{"formula": "trigonal MoP", "sg": "P3m1, no. 156", "case": "bromine on the phosphorus site (BrP), on 1 of 18 sublattice sites", "xc": "r2SCAN+D3(BJ)-ATM", "substitutional energy [eV]": 3.72}
{"formula": "ZrBrCl", "case": "neutral bromine-on-chlorine antisite defect (BrCl) in a sheet, 36-atom host supercell", "xc": "HISS", "remark": "doubtful", "EA [eV]": 2.81}
{"formula": "beta-V2O5", "sg": "P2_1/m, no. 11", "case": "scandium on the vanadium site (Sc_V) (4-fold site), on 1 of 8 sublattice sites", "xc": "GW (G₀W₀@r2SCAN)", "computed E_LUMO − E_HOMO [eV]": 0.761}
{"formula": "SrCaI4", "sg": "P2/m", "case": "Br substituting for I (next to 1 Ca and 2 Sr), 1 in 16", "xc": "HSE06+D3(BJ)", "computed largest energy gap near the Fermi level [eV]": 4.361, "computed E_LUMO − E_HOMO [eV]": 4.361}
{"formula": "monoclinic PtHf2S2TeSe3", "sg": "Cm, no. 8", "xc": "r2SCAN+D3(BJ)", "CBM effective mass [mₑ]": 0.95}
{"formula": "hexagonal Cd2Gd(11-20) slab", "sg": "P6/mmm, no. 191", "case": "thickness t = 4.9 Å", "xc": "LDA+U+SOC", "remark": "doubtful: it includes the strain energy of another functional's geometry", "E_surf [J/m²]": 1.15}
{"formula": "tetragonal MoNb5(110) slab", "sg": "P4/mmm, no. 123", "case": "thickness t = 9.2 Å", "xc": "DFT (r2SCAN)", "WF [eV]": 4.52}
{"formula": "orthorhombic Pd5V(010) slab", "sg": "Cmmm, no. 65", "case": "thickness t = 11.4 Å", "xc": "hybrid DFT (HSE06)", "remark": "doubtful", "WF [eV]": 4.86}
{"formula": "monoclinic AuLa2Ge", "sg": "P2_1/m, no. 11", "case": "neutral lanthanum-on-gold antisite defect (LaAu), vs. pure elements, 32 atoms/cell", "xc": "DFT (r2SCAN)", "formation energy [eV]": 1.95}
{"formula": "HfZr2Ni4Bi4", "sg": "Fmm2", "case": "neutral Ni vacancy, 33-atom cell, from the pure elements", "xc": "DFT (r2SCAN)", "formation energy [eV]": 1.05}
{"formula": "MgCuAs", "sg": "P63mc", "experiment": "MgCuAs (P4/nmm): volume = 16.31 Å³/atom (diffraction)", "xc": "DFT (r2SCAN)", "atomic volume [Å^3/atom]": 16.3}
{"formula": "GaSF", "case": "two-dimensional (2D) nanosheet", "xc": "HISS", "computed largest energy gap near the Fermi level [eV]": 5.380, "computed E_LUMO − E_HOMO [eV]": 5.380}